Simulation summary

hybrid DFT (HSE06) gives V_Mo⁰ in Mo1 Ta2 in P-3m1 (supercell of 36 atoms) a density of states within about 0.4 eV of the Fermi energy of 0.866 states/eV per atom.
PET-OMat-S (machine-learned potential) predicts that the (10-11) surface of Y4Ir2Pd in R-3m (12.3 Å film) has an E_surf of 1.1 J/m2.
DFT (PBEsol) predicts that Cs2TlVSe4 in I-42m (remark: without LO-TO splitting) has a top zone-centre optical mode of 381 1/cm.
HSE06+D3(BJ) gives I_Te (site 2 of 3) in Hf1 Se1 Te3 Zr1 in Cm (1-in-18 replacement) a density of states within about 0.4 eV of the Fermi energy of 0.217 states/eV per atom.
r2SCAN+D4 predicts that H_O (site 3 of 3) in magnesium selenate in Pnma (1-in-32 replacement) has an energy of substitution of 3.6 eV.
PET-OMAD-S (machine-learned potential) predicts that an In2 S1 Te2(100) slab in Imm2 (6.5-Å-thick slab) has an E_surf of 0.4 J/m2.
r2SCAN+SOC gives a neutral Te-on-Cu antisite in CaScCuS2Te in Cmcm (36-atom cell, from the pure elements) (remark: doubtful: it includes the strain energy of another functional's geometry) a ΔE_f of 3.9 eV.
rVV10 gives a sheet of TaMoSe3Te in Cm (1 layer) an ionization potential (IP) of 5.3 eV.
DFT (PBEsol) gives Mo1 Nb10 W1 in C2/m a cell volume per atom of 17 A^3/atom.
DFT (PBEsol) predicts that Ti_Sb in Cl6 Li1 Sb1 Tl2 in C2/m (1-in-4 replacement) has a M_tot per cell of 1 μB and a highest spin moment of any atom of 0.819 μB.
MS1 predicts that a thin (0001)-oriented layer of Rh2 Sc3 (t ≈ 11 Å, outermost Sc atoms replaced with Hf) has an electron work function of 2.9 eV.
hybrid DFT (HSE06) gives Cl_Se in Cd1 S1 Se1 Zn1 in Pmn2_1 (1-in-8 replacement) a calculated largest gap near E_F of 2.166 eV and a calculated occupied-unoccupied gap of 0.000 eV. When Cd0.5Zn0.5S0.5Se0.5 (wurtzite, P63mc) is measured, the band gap is 2.45 eV (film, 300 K, optical transmission).
r2SCAN+rVV10 gives Pb substituting for Sn (site 2 of 5) in Sn7ZnO8 in Amm2 (1 in 14) an energy of substitution of 0.3 eV.
MACE-MPA-0+D3(BJ) (machine-learned potential) gives V_O⁰ (site 2 of 4) in La2 Nb1 O8 Ta1 in C2 (24-atom cell, μ_i = μ_i(pure element)) a ΔE_f of 6.1 eV.
DFT (LDA) gives a sheet of RhPCl2 (remark: doubtful) an ionization potential (IP) of 7.2 eV.
HSE12s gives V_Ga⁰ (site 4 of 7) in Al1 Ga7 Se7 Te1 in P3m1 (supercell of 48 atoms) (remark: doubtful: the moment doesn't fit the electron count, so bands are partly filled on this k-mesh) a calculated largest gap near E_F of 0.422 eV, a calculated occupied-unoccupied gap of 0.000 eV, a M_tot per cell of 0.571 μB and a highest spin moment of any atom of 0.040 μB.
TM gives As4 S1 Sc6 Se1 in C2 (remark: doubtful: it includes the strain energy of another functional's geometry) a ΔE_mix vs. C2/c Sc3As2Se and C2/c Sc3As2S of 0.788 meV/atom.
hybrid DFT (HSE06) predicts that La_Au⁰ in Au1 Ca1 Cu1 La1 in F-43m (32-atom cell, μ_i = μ_i(pure element)) (remark: doubtful: it includes the strain energy of another functional's geometry) has a ΔE_f of 3.4 eV.
DFT (r2SCAN) predicts that the (100) surface of CoIn2 in Fddd (5.2 Å film) has an electron work function of 4.1 eV.
r2SCAN+rVV10 predicts that Mn1 O6 Pt2 in P-31m has a CBM effective mass of 1.07 m0.
DFT (r2SCAN) predicts that Au_Al (site 1 of 3) in Al5 W1 in P6_322 (1-in-30 replacement) has an a-axis length of 4.899 Å, a unit-cell parameter c of 8.783 Å, an average distance from the impurity site to the 12 nearest atoms of 2.802 Å and a change in average atomic volume of 0.686 %.
DFT (r2SCAN) predicts that Na_i⁰ in Au2 K1 Na1 Se2 in Amm2 (supercell of 24 atoms) has a maximum displacement of a host atom from its unrelaxed position of 1.576 Å.
DFT (PBEsol) predicts that a neutral P-on-In antisite (next to 4 As) in In8PAs6Sb in Fmm2 (32-atom cell) (remark: doubtful) has a M_tot per cell of 0.305 μB and a highest spin moment of any atom of 0.033 μB.
SevenNet-0 (machine-learned potential) predicts that Te_Zn (site 2 of 3) in 6H-zinc(II) sulfide in P6_3mc (1-in-24 replacement) has an energy of substitution of 3.1 eV.
DFT (r2SCAN) gives the (010) surface of PbSnSSe in Cm (18.8 Å film) an ionization potential (IP) of 4.5 eV.
DFT (PBEsol) predicts that a Cd2 O1 Se1(100) slab in Cmc2_1 (3.7-Å-thick slab) has an ionization potential (IP) of 5.8 eV.
r2SCAN+SOC gives Sn_Au⁰ in Au2 Sn1 Sr1 Zn1 in I-4m2 (supercell of 25 atoms) a density of states within about 0.4 eV of the Fermi energy of 0.398 states/eV per atom.
PET-OMat-S (machine-learned potential) gives VMnFeGa in F-43m a cell volume per atom of 12 A^3/atom.
DFT (PBEsol) gives Ge3 Ni6 Sc4 Sn1 in Pm a density of states within about 0.4 eV of the Fermi energy of 0.644 states/eV per atom and a ΔE_mix vs. R3m Sc2Ni3Sn2 and R3m Sc2Ni3Ge2 of 9.093 meV/atom.
SevenNet-0 (machine-learned potential) gives K2TiF5 in Immm a Voigt–Reuss–Hill shear modulus of 15.35 GPa, an aggregate Young's modulus Y (VRH) of 40.46 GPa, an isotropic Poisson ratio (VRH) of 0.318, a speed of sound (longitudinal, polycrystalline) of 4.716 km/s, an aggregate shear-wave velocity V_S of 2.437 km/s and a Debye temperature from elastic wave velocities of 311.4 K.
DFT (PBEsol) gives a thin (11-20)-oriented layer of Cr1 Li1 Se2 (roughly 7 Å in thickness, a {110} face of the cubic parent, outermost lithium substituted with potassium) an electron work function of 3.1 eV.
HISS predicts that an Ag2 Ra1 Se4 Sn1(100) slab in I222 (10.5-Å-thick slab) (remark: doubtful: it includes the strain energy of another functional's geometry) has an E_surf of 0.4 J/m2.